Simulation summary

At the DFT-PBEsol level, Cu2ZnI3Cl in Cm, monoclinic shows a mean electron mass of 0.23 m_e.
At the DFT-HSE06 level, YIr in P63/mmc, hexagonal (remark: doubtful: it relaxed to a cell whose proportions differ from the given one's by over 8%) shows a volume of 22 Å³/atom. In the lab, YIr (Pm-3m) shows a volume of 19.65 Å³/atom (diffraction).
According to DFT-PBEsol, Y2AuAg in Amm2, orthorhombic has an energy of formation of -0.6 eV/atom.
According to DFT-r2SCAN, Cs2WO2S2 in C2/c, monoclinic ((001) biaxial strain, ε∥ = -2.25%, ε⊥ = 0) has a mean distance to the nearest neighbour of 2.253 Å, a shortest distance from W to its first shell of neighbours of 1.758 Å and a longest distance from W to its first shell of neighbours of 1.758 Å.
According to DFT-r2SCAN, ZnAl4Sb4S in R3m (+2.25% shear strain between [0001] and [1-100]) has a lowest optical phonon at the zone centre (negative if imaginary) of 38.23 cm⁻¹.
At the r2SCAN+rVV10 level, ZnSc2O in R3m, rhombohedral shows a calculated band gap of 0.0 eV.
According to DFT-HSE06, ScPtC2 in P4/nmm, tetragonal has a density of states within about 0.2 eV of the Fermi level of 0.206 states/eV per atom.
At the OFR2 level, LaIrRh in Imma (remark: doubtful: it includes the strain energy of another functional's geometry) shows an energy of formation of -0.7 eV/atom.
According to DFT-r2SCAN, MgCa3O4 in Cmmm, orthorhombic has a density of 3.384 g/cm³, a mean distance to the nearest neighbour of 2.301 Å, a lattice constant a of 6.617 Å, a lattice constant b of 9.348 Å, a lattice constant c of 3.309 Å and a mean distance from the Ca site to its 6 nearest neighbours of 2.364 Å.
At the DFT (LDA) level, In2NAs in P3m1 shows a density of states within about 0.4 eV of the Fermi level of 0.148 states/eV per atom.
At the SOGGA11 level, YPtP2 in I-4m2, tetragonal shows a volume of 19 Å³/atom.
According to PET-OMAD-S (machine-learned potential), MgBe3S2Te2 in R3m, rhombohedral has a lowest optical phonon at the zone centre (negative if imaginary) of 33.98 cm⁻¹.
According to WC, TaAu in Cmme, orthorhombic (under 10 GPa pressure) has a density of states within about 0.2 eV of the Fermi level of 0.666 states/eV per atom and a mean Fermi velocity of 5.030 10⁵ m/s.
According to BEEF-vdW, Pt5Cd in C2/m, monoclinic (remark: doubtful: it includes the strain energy of another functional's geometry) has an energy of formation of -0.1 eV/atom.
According to DFT-r2SCAN, ordered In0.25Al0.75Sb0.25As0.75 in P3m1, trigonal (+3% (10-10) biaxial strain) has an energy relative to the unstrained cell of 18.72 meV/atom and a mean in-plane stress, positive in tension of 3.738 GPa.
According to SevenNet-0 (machine-learned potential), ErMnCo4 in F-43m, cubic has a lowest optical phonon at the zone centre (negative if imaginary) of 93.97 cm⁻¹.
At the DFT (LDA) level, MgHg6Se5Te2 in R3m shows a calculated band gap of 0.0 eV.
At the LC-ωPBE level, ordered Mg0.5Zn0.5SnAs2 in I-4, tetragonal (+2% (100) biaxial strain) shows a calculated smallest direct gap of 5.233 eV, an energy relative to the unstrained cell of 5.993 meV/atom and a mean in-plane stress, positive in tension of 1.871 GPa.
According to DFT-r2SCAN, In5ScN6 in P31m has a volume of 15 Å³/atom.
At the SOGGA11 level, Na3WO3F3 in R3, rhombohedral shows a mean electronic relative permittivity of 2.261, a long-wavelength refractive index (mean over directions) of 1.504 and a birefringence (extraordinary less ordinary index) of -0.071.
At the RS-DDH level, AlTaO4 in Cmmm, orthorhombic shows a calculated smallest direct gap of 4.058 eV.
According to SCAN+rVV10, Mo2SSe2Te in P3m1 (on the lattice of Hf2SSe2Te) has a net moment of 0.7 μB/atom.
At the r2SCAN+SOC level, Mg2GaSi in Amm2, orthorhombic (under uniaxial strain of -0.75% in the [100] direction) shows a density of states within about 0.2 eV of the Fermi level of 0.164 states/eV per atom, a mean Fermi velocity of 9.951 10⁵ m/s, an energy relative to the unstrained cell of 0.426 meV/atom and a uniaxial stress, positive in tension of -0.964 GPa.
At the DFT-PBEsol level, ordered Cs0.25K0.25Rb0.5MgP in I4mm, tetragonal (+1% (100) biaxial strain) shows a static permittivity of 12.
According to EAM (force field), Ti4TaCo3 in P4/mmm, tetragonal (uniaxially strained by +1.6% along [110], zero transverse strain) has a lowest optical phonon at the zone centre (negative if imaginary) of 74.25 cm⁻¹.
At the EV93 level, Cd2ZnSeTe2 in P3m1 (remark: doubtful) shows a mean electronic relative permittivity of 7.313 and a long-wavelength refractive index (mean over directions) of 2.704.
According to r2SCAN+SOC, YCuInAl4 in P4/mmm has an energy of formation of -0.3 eV/atom.
At the DFT-PBEsol level, SrAlO3 in Pm-3m, cubic shows a density of states within about 0.4 eV of the Fermi level of 0.730 states/eV per atom and a highest zone-centre vibration of the computed cell of 706.4 cm⁻¹.
According to DFT-r2SCAN, ScCuNiSn in F-43m, cubic (using the ScPtNiSn cell parameters) has a mean distance to the nearest neighbour of 2.775 Å and a mean distance from the Cu site to its 8 nearest neighbours of 2.775 Å.
At the DFT (LDA) level, LaIrCu in Imma shows an energy of formation of -0.5 eV/atom.
At the PET-OMAD-S (machine-learned potential) level, HfAgSn2 in P4/mmm, tetragonal shows a bulk modulus of 92 GPa.
At the DFT-r2SCAN level, ScCu4Ga in Cmmm, orthorhombic shows a volume of 14 Å³/atom.